{"formula": "LiAg3", "sg": "P63/mmc, no. 194", "xc": "RPBE", "electronic density of states near the Fermi level (within about 0.4 eV) [states/eV per atom]": 0.291}
{"formula": "FeCoNi2B4", "sg": "Pmm2", "case": "1 + 1 superlattice", "xc": "PBE", "electronic density of states near the Fermi level (within about 0.4 eV) [states/eV per atom]": 0.454, "spin polarization near EF [%]": -4.02, "largest on-site spin moment [Bohr magnetons]": 0.933}
{"formula": "CoPtNi", "sg": "P3m1, no. 156", "xc": "r2SCAN", "electronic density of states near the Fermi level (within about 0.4 eV) [states/eV per atom]": 0.970, "spin polarization near EF [%]": -68.03, "largest on-site spin moment [Bohr magnetons]": 2.067}
{"formula": "VSnSe2S2", "sg": "P3m1, no. 156", "case": "2 + 2 superlattice", "xc": "RPBE", "electronic density of states near the Fermi level (within about 0.4 eV) [states/eV per atom]": 0.461, "spin polarization near EF [%]": 71.72, "largest on-site spin moment [Bohr magnetons]": 1.139}
{"formula": "HfMgZn4", "sg": "Pmma, no. 51", "case": "2 + 2 superlattice", "xc": "PBE", "electronic density of states near the Fermi level (within about 0.4 eV) [states/eV per atom]": 0.494}
{"formula": "PdPtGeSi", "sg": "Pm", "case": "1 + 1 superlattice", "xc": "revPBE", "electronic density of states near the Fermi level (within about 0.4 eV) [states/eV per atom]": 0.280}
{"formula": "antiperovskite Ti3InC", "sg": "Pm-3m, no. 221", "xc": "r2SCAN", "electronic density of states near the Fermi level (within about 0.4 eV) [states/eV per atom]": 0.659}
{"formula": "Y2Ag2MgSn", "sg": "P3m1, no. 156", "case": "2 + 2 superlattice", "xc": "r2SCAN", "electronic density of states near the Fermi level (within about 0.4 eV) [states/eV per atom]": 0.666}
{"formula": "MnP", "sg": "Pnma, no. 62", "experiment": "ordered moment 1.29 μB (for Mn)", "xc": "PBEsol", "electronic density of states near the Fermi level (within about 0.4 eV) [states/eV per atom]": 0.710, "spin polarization near EF [%]": -16.96, "largest on-site spin moment [Bohr magnetons]": 1.334}
{"formula": "SrCaN", "sg": "P2/c, no. 13", "case": "2 + 2 superlattice", "xc": "r2SCAN+D3(BJ)", "electronic density of states near the Fermi level (within about 0.4 eV) [states/eV per atom]": 0.278}
{"formula": "MnCoPt2Pd2Ni2", "sg": "Pmmm, no. 47", "case": "1 + 1 superlattice", "xc": "PBE", "electronic density of states near the Fermi level (within about 0.4 eV) [states/eV per atom]": 1.113, "spin polarization near EF [%]": -37.90, "largest on-site spin moment [Bohr magnetons]": 3.505}
{"formula": "ThPS", "sg": "P4/nmm, no. 129", "xc": "PBEsol", "remark": "doubtful: the cells may differ in a second way, such as a distortion that only some of them made, so their differences needn't come from the stated change", "electronic density of states near the Fermi level (within about 0.4 eV) [states/eV per atom]": 0.327}
{"formula": "LuScPBi", "sg": "P21/m, no. 11", "case": "2 + 2 superlattice", "xc": "PBEsol", "electronic density of states near the Fermi level (within about 0.4 eV) [states/eV per atom]": 0.446}
{"formula": "CoNiSi2Ge2", "sg": "P4mm, no. 99", "case": "1 + 1 superlattice", "xc": "PBEsol", "electronic density of states near the Fermi level (within about 0.4 eV) [states/eV per atom]": 0.233}
{"formula": "SrGa2", "sg": "I41/amd, no. 141", "xc": "PBE", "electronic density of states near the Fermi level (within about 0.4 eV) [states/eV per atom]": 0.575}
{"formula": "EuCd2SbAs", "sg": "P3m1, no. 156", "case": "1 + 1 superlattice", "xc": "PBE", "electronic density of states near the Fermi level (within about 0.4 eV) [states/eV per atom]": 0.567, "spin polarization near EF [%]": 76.89, "largest on-site spin moment [Bohr magnetons]": 6.601}
{"formula": "Mo2TiVSi4", "sg": "Pmm2, no. 25", "xc": "PBEsol", "electronic density of states near the Fermi level (within about 0.4 eV) [states/eV per atom]": 0.603}
{"formula": "Au2Ni2Pd2InGe", "sg": "P3m1, no. 156", "case": "1 + 1 superlattice", "xc": "AM05", "remark": "doubtful", "electronic density of states near the Fermi level (within about 0.4 eV) [states/eV per atom]": 0.778}
{"formula": "Hf3O", "sg": "P6322", "xc": "PBEsol", "electronic density of states near the Fermi level (within about 0.4 eV) [states/eV per atom]": 0.552}
{"formula": "CoNiAsP", "sg": "P-3m1, no. 164", "case": "2 + 2 superlattice", "xc": "r2SCAN", "electronic density of states near the Fermi level (within about 0.4 eV) [states/eV per atom]": 0.523}
{"formula": "Pd3CoSe2Te2", "sg": "P3m1, no. 156", "xc": "AM05", "electronic density of states near the Fermi level (within about 0.4 eV) [states/eV per atom]": 0.664}
{"formula": "CoNiSi4", "sg": "R-3m", "xc": "PBEsol", "electronic density of states near the Fermi level (within about 0.4 eV) [states/eV per atom]": 0.185}
{"formula": "Pd2SnPtTe4", "sg": "Pm", "case": "1 + 1 superlattice", "xc": "r2SCAN+rVV10", "electronic density of states near the Fermi level (within about 0.4 eV) [states/eV per atom]": 0.488}
{"formula": "YAl2SiGe", "sg": "P3m1, no. 156", "case": "3 + 3 superlattice", "xc": "PBE", "electronic density of states near the Fermi level (within about 0.4 eV) [states/eV per atom]": 0.291}